First-principles data

Within r2SCAN+rVV10, Cs4PtCO3 [P-6m2] is found to have a magnetization M of 0.00 μB/atom.

Within r2SCAN+rVV10, RbNa₅As₂ [P3̄m1] is found to have a density of 2.64 g/cm^3, an energy relative to competing phases of 34 meV/atom and an E_coh of 2.07 eV per atom.

Within DFT (PBE), Sc₃IrC₄ [C2/m] is found to have an E_f of -0.51 eV per atom.

Within r2SCAN+rVV10, orthorhombic MnGeN₂ is found to have a density of 5.50 g/cm^3, an energy relative to competing phases of -29 meV/atom and an E_coh of 4.74 eV per atom. Experimentally, it has a density of 5.388 g/cm³ (MgGeN2 type, orthorhombic, calculated from unit cell).

NaBeAs [P6₃/mmc] was studied in diffusion Monte Carlo on cohesion (with LDA's fixed nodes), where its DMC cohesive energy equals 2.95 eV per atom.

Within the RPA on formation and cohesion (on PBEsol's orbitals), rock-salt LaSb [Fm3̄m] is found to have a RPA-calculated E_form of -1.38 eV per atom. In the lab, it shows a formation enthalpy of -261.1 kJ/mol (300 K, direct-reaction isoperibol calorimetry).

Within DFT (r2SCAN), Cs₂CuSbBr₆ [Fm3̄m] is found to have a high-frequency dielectric constant ε_∞ (r2SCAN) of 6.48.

Within DFT (r2SCAN), FeCoP₂ [P2₁/c] is found to have a density of 6.57 g/cm^3, an energy relative to competing phases of 9 meV/atom, an E_coh of 4.51 eV per atom and a DOS(E_F) of 0.24 per eV per atom.

LiBeN [P2₁/c] was studied in hybrid DFT (HSE06), where its calculated E_g^dir equals 4.17 eV.

Within hybrid DFT (HSE06), K₂S₂O₇ [P1] is found to have a calculated E_g of 7.17 eV.

Within DFT (r2SCAN), Rh₃CuGa₂ [P3̄m1] is found to have a density of 10.73 g/cm^3, an E_coh of 4.88 eV per atom and a DOS(E_F) of 0.44 per eV per atom.

Within hybrid DFT (HSE06), Ba₂GaTaO₆ [Cmcm] is found to have a calculated E_g^dir of 4.55 eV.

SrMgMn2O4 [I-42m] was studied in a test of r2SCAN's magnetic order (no splitting calculated), where its HSE06 mean altermagnetic band splitting equals 0.000 eV.

TaSe₂ [P3̄m1] was studied in r2SCAN+D4, where its density equals 8.11 g/cm^3, its energy relative to competing phases equals 5 meV/atom and its DOS(E_F) equals 0.42 per eV per atom. As measured, TaSe2 (α) has a density of 8.6 g/cm³.

Cs₂CaScI₆ [P6̄m2] was studied in r2SCAN+rVV10, where its E_f equals -1.69 eV per atom.

Ag₃Hg₂In₃Te₈ [P4̄] was studied in r2SCAN+rVV10, where its magnetization M equals 0.00 μB/atom.

MgRu₂Ga [Fm3̄m] was studied in DFT (PBE), where its E_f equals -0.05 eV per atom.

ThCr2Si2-type SrPd₂Sb₂ was studied in DFT (r2SCAN), where its density equals 7.60 g/cm^3, its energy relative to competing phases equals 12 meV/atom, its E_coh equals 3.83 eV per atom and its DOS(E_F) equals 0.36 per eV per atom.

CsAg5Te3 [P42/mnm] was studied in r2SCAN+rVV10, where its bulk modulus B_0 equals 35 GPa.

UCu₄In [F4̄3m] was studied in DFT (PBE), where its density equals 10.24 g/cm^3, its energy relative to competing phases equals 91 meV/atom, its E_coh equals 3.70 eV per atom and its DOS(E_F) equals 0.89 per eV per atom.

Cs₂PdSe₄ [C2/m] was studied in r2SCAN+rVV10, where its exothermicity of the O₂ uptake reaction equals 3.29 eV per molecule and its relative mass taken up as O₂ in the first step equals 3.1 %.

LiFeO₂ [Imma] was studied in r2SCAN+U, where its largest local moment equals 3.93 μ_B, its saturation magnetisation μ_0M_s equals 0.00 T and its magnetic energy difference ΔE = E_other − E_FM (lowest-energy other order) equals -119 meV per magnetic atom. In the lab, LiFeO2 (tetragonal, I41/amd) shows an ordered moment of 4.5 μB (for Fe, 77 K).

Cd₂FeO₄ [C2/c] was studied in r2SCAN+U, where its average volume per atom equals 13.0 Å^3/atom.

Within r2SCAN+rVV10, ZrTiI₄ [Pmn2₁] is found to have a largest local moment of 1.26 μ_B, a saturation magnetisation μ_0M_s of 0.00 T and a magnetic energy difference ΔE = E_other − E_FM (lowest-energy other order) of -129 meV per magnetic atom.